When HoTm6S8 (Fm-3m) is calculated with r²SCAN, the shear elastic modulus is 59 GPa and the Young's modulus (Y) is 147 GPa. We ran r²SCAN on the (101) surface of Ge$_3$P$_5$ (Cm, monoclinic) (remark: may be polar) and found that its surface energy σ is 0.22 J m⁻². We ran r²SCAN on the (0001) surface of V$_2$CH (P-3m1, trigonal) and found that its E$_{vac}$ − E$_F$ is 4.72 eV. When the (0001) surface of NbTeI (P31m, trigonal) is calculated with r2SCAN+rVV10 (remark: may be polar), the surface energy σ is 0.20 J m⁻². When CrCl$_2$ (Pnnm, orthorhombic) is calculated with r²SCAN, the E$_{form}$ is -1.40 eV per atom. Experimentally, it has a formation enthalpy of -94.5 kcal/mol (orthorhombic, 298 K). We ran HSE on Ni$_3$MgO$_7$ (P-1, triclinic) and found that its theoretical band-gap energy is 2.73 eV. When BeS (Imm2, orthorhombic) is calculated with r²SCAN, the bulk modulus B is 75 GPa. In experiments on BeS (F-43m), the bulk modulus is 105 GPa. When Nb$_4$Sc$_3$C$_3$N$_4$ (R-3m, rhombohedral) is calculated with GGA-PBEsol, the E$_{form}$ is -1.36 eV per atom. We ran HSE on CeBaKSbO$_6$ (F-43m, cubic) and found that its highest zone-centre vibrational wavenumber from HSE06, excluding the LO shift is 782 cm⁻¹, its HSE06 integrated intensity of the strongest infrared band is 4686 km/mol per formula unit, its ΣI_IR/V (all modes, HSE06) is 70.78 km/mol per Å³, its HSE06-calculated ratio of the strongest infrared line's strength to the summed strength of all lines is 45 % and its ν (strongest IR line, HSE06) is 580 cm⁻¹. When SnIr$_3$Fe$_2$ (P-3m1, trigonal) is calculated with r²SCAN, the largest local moment is 3.35 μ_B, the μ$_{0M}$ is 0.00 T, the magnitude of the spin polarisation P at the Fermi energy is 0.00 % and the energy advantage of parallel spin alignment over the best alternative arrangement is -61 meV per magnetic atom. When SnCa$_5$GeTe$_3$ (Amm2, orthorhombic) is calculated with r²SCAN, the mean atomic volume is 30.6 Å^3/atom. We ran r²SCAN on RbTe$_2$O$_6$ (R-3m, rhombohedral) (gap: HSE06, wavelength: 589, thickness: 500) and found that its theoretical E$_P$ at the smallest direct gap is 2.96 eV. When WTiZnO$_6$ (P3, trigonal) is calculated with HSE, the mean atomic volume is 11.1 Å^3/atom. When LiCaZn12 (Fm-3c) is calculated with LDA, the shear elastic modulus is 58 GPa and the Young's modulus (Y) is 143 GPa. When Al$_2$Ca$_2$SrGe$_2$ (Immm, orthorhombic) is calculated with r²SCAN, the mean atomic volume is 25.9 Å^3/atom. We ran r2SCAN+rVV10 on CsInO2 (Pna21) and found that its mean atomic volume is 20.9 Å^3/atom. We ran HSE06+D3 on InGaSe2 (P63mc) and found that its net magnetization is 0.00 μB per atom. We ran Boltzmann equation in r2SCAN, with Ba's mass set to 226 on Ba3GaN3 (P63/m) (temperature: 300, mass of: Ba, mass: 226.0) and found that its wave-like tunneling fraction of the lattice thermal conductivity at 300 K from the Boltzmann transport equation in r2SCAN with the mass of one element altered is 8.45 %, its four-phonon contribution to the total scattering rate of heat-carrying phonons at 300 K with one element's mass modified (BTE, r2SCAN) is 9.7 %, its mean free path Λ$_{50}$ at which the normalized cumulative κ$_{lat}$ reaches 0.5 (r²SCAN BTE, one element's mass modified, T = 300 K) is 22.5 nm, its κ$_{ph}$,a (300 K, r2SCAN BTE, modified mass for one atomic species) is 1.75 W/(m·K), its b-axis lattice thermal conductivity at 300 K (BTE, r2SCAN) with the atomic mass of one element changed is 1.75 W/(m·K) and its κ$_L$ along c at 300 K (r2SCAN BTE, mass of one atomic species changed) is 3.10 W/(m·K). When WO$_3$ (P2$_1$/c, monoclinic) (temperature: 300) is calculated with derived from AMSET without the carriers' screening of phonons (r2SCAN's bands fitted to HSE06's, with spin-orbit coupling), and from the phonons' Boltzmann equation (r2SCAN+U), the dimensionless figure of merit at 900 K, optimised over electron concentration, with the phonon thermal conductivity scaled from 300 K is 0.19. When ordered Mg$_{0.375}$Cd$_{0.625}$Sb (P1, triclinic) is calculated with r2SCAN+rVV10, the E$_{form}$ is -0.18 eV per atom. We ran r²SCAN on Al$_2$Y$_2$Rb$_2$OS$_6$ (P-31m, trigonal) and found that its theoretical band-gap energy is 2.83 eV. When GaIn$_3$Ba$_2$P$_4$ (P3m1, trigonal) is calculated with G0W0 with spin-orbit coupling, the theoretical band-gap energy is 0.60 eV. When the (001) surface of Tc2GaAlSi2 (P4mm) is calculated with r²SCAN (remark: may be polar), the surface energy σ is 1.76 J m⁻². When V$_3$Bi$_3$O$_{11}$ (R-3, rhombohedral) is calculated with r²SCAN, the E$_{form}$ is -2.04 eV per atom.